{"compound": "La3AuS6", "space_group": "P-1", "system": "-1.2% isotropic strain within the (001) plane", "method": "r2SCAN+SOC", "volume per atom [Å³/atom]": 26}
{"compound": "NaAg3HfSe4", "space_group": "P-43m", "method": "LDA", "volume per atom [Å³/atom]": 26}
{"compound": "BaCdCu2Hg", "space_group": "F222", "method": "r2SCAN", "volume per atom [Å³/atom]": 23}
{"compound": "CuSnTe2", "space_group": "R-3m", "method": "MACE-MPA-0 (machine-learned potential)", "volume per atom [Å³/atom]": 26}
{"compound": "NaMoTl2F6", "space_group": "Fm-3m", "system": "+2% isotropic strain within the (111) plane", "method": "PBEsol", "volume per atom [Å³/atom]": 16, "observed": "unstrained NaMoTl2F6 (Fm-3m): volume 16.17 Å³/atom (diffraction)"}
{"compound": "Mg2YAg", "space_group": "F-43m", "method": "PBEsol", "volume per atom [Å³/atom]": 22}
{"compound": "Ta2O5", "space_group": "Cmmm", "system": "+2% biaxial strain in the (001) plane", "method": "r2SCAN", "volume per atom [Å³/atom]": 14, "observed": "unstrained Ta2O5 (Pmmm): volume 12.73 Å³/atom (diffraction)"}
{"compound": "In6Sb3Te2Se", "space_group": "C2/m", "method": "HSE06", "volume per atom [Å³/atom]": 28}
{"compound": "SiSSe", "space_group": "C2/m", "method": "vdW-DF3-opt1", "remark": "doubtful: it relaxed to a cell whose proportions differ from the given one's by over 8%", "volume per atom [Å³/atom]": 26}
{"compound": "AgCuSc2Se4", "space_group": "I-4", "system": "under 4 GPa pressure", "method": "r2SCAN", "volume per atom [Å³/atom]": 24}
{"compound": "BeZn3Se2Te2", "space_group": "Pmm2", "system": "under 1.5 GPa pressure", "method": "PBEsol", "volume per atom [Å³/atom]": 23}
{"compound": "RuCu2", "space_group": "I4/mmm", "method": "MS0", "volume per atom [Å³/atom]": 12}
{"compound": "Sb2Se3", "space_group": "C2/m", "method": "r2SCAN+D3(BJ)", "volume per atom [Å³/atom]": 27, "observed": "Sb2Se3 (Pnma): volume 26.92 Å³/atom (diffraction)"}
{"compound": "TiCu2Al2", "space_group": "I4/mmm", "method": "HSE06", "volume per atom [Å³/atom]": 14}
{"compound": "Be3Zn2S3Se2", "space_group": "R3m", "method": "r2SCAN", "volume per atom [Å³/atom]": 18}
{"compound": "AgNiTe2", "space_group": "R-3m", "method": "AM05", "volume per atom [Å³/atom]": 21}